Calculated properties

Compound, Space group, Case, Functional, Remark, Result, expt.
Zr3Ta2WC6, P1, -, HSE, -, density of states N(E) averaged over approximately E_F ± 0.4 eV 0.252 states/eV per atom, -
Ir₅Ru₄, I4/mmm, -, r²SCAN, -, unit cell dimension a 8.095 Å; unit-cell parameter c 3.815 Å; density 18.14 g/cm^3; average nearest-neighbour interatomic distance 2.661 Å; min. internuclear distance 2.634 Å, -
PbCd3S4, Cm, "(010) surface, 10.5 Å film", HSE, -, average nearest-neighbour interatomic distance 2.526 Å; slab thickness between the outermost nuclei 9.441 Å; min. internuclear distance 2.442 Å, -
CuNiZr₄, I422, "(100) slab, 6.5 Å film", LDA, -, density of states N(E) averaged over approximately E_F ± 0.2 eV 1.166 states/eV per atom, -
TlYSSe, P6₃mc, "(112̄0) slab, 6.0 Å film", HSE, -, calculated electronic band gap 2.49 eV, -
Pt₅Mo, P6̄2m, "(101̄0) slab, 16.6 Å film", GGA-PBEsol, -, specific surface energy 2.29 J m-2, -
α-sodium trioxovanadate(V), C2/c, "(001) slab, 11.1 Å film", HISS, -, calculated electronic band gap 5.49 eV, "bulk NaVO3 (C2/c): band gap 3.1 eV (powder, 295 K, diffuse reflectance)"
Au₅Pd₇, C2/m, "(100) slab, 19.2 Å film", GAM, doubtful: it includes the strain energy of another functional's geometry, specific surface energy 0.89 J m-2, -